In experiments on MgGeO3 (Pbca), the optical gap is 5.68 eV (polycrystal, 295 K, diffuse reflectance). At the rev-vdW-DF2 level, MgGeO$_3$ ilmenite shows a theoretical energy band gap of 3.66 eV.
At the PBEsol level, ordered Sn$_{0.5}$Ge$_{0.5}$Te (space group P2/m) (P4/mmm order) shows an a-axis lattice constant of 7.504 Å, a unit cell dimension b of 4.301 Å, a c-axis length of 10.62 Å, a crystal density of 6.489 g cm⁻³ and an average nearest-neighbor distance ⟨d$_{NN}$⟩ of 3.052 Å.
At the GFN1-xTB (tight binding) level, CoNiSi4 (space group P4/mmm) (-2.4% uniaxial strain along [100], other dimensions held) shows a strain-induced change in total energy of 4.327 meV/atom and a uniaxial tensile stress (negative in compression) of -4.661 GPa.
According to PW91, Pt$_2$Ge (space group P6$_3$/mmc) has an electronic density of states near the Fermi level (within about 0.2 eV) of 0.534 states/eV per atom.
At the PW91 level, Co4SiGe (space group P-6m2) shows an electronic density of states near the Fermi level (within about 0.2 eV) of 0.994 states/eV per atom.
At the LDA level, TiZr$_2$GeO$_8$ (space group Cm) (-1.2% biaxial strain in the (010) plane) (remark: doubtful) shows an effective mass of electrons of 7.98 mₑ.
Measurements on CuCl (sphalerite, F-43m) find a bulk modulus of 39.3 GPa. According to PBE, wurtzite CuCl (space group P6$_3$mc) has a bulk modulus B of 49 GPa.
At the PET-OMat-S (machine-learned potential) level, HfVN2 (space group P-6m2) shows a min. optical phonon freq. at Γ (imag. as negative) of 188.9 cm^-1.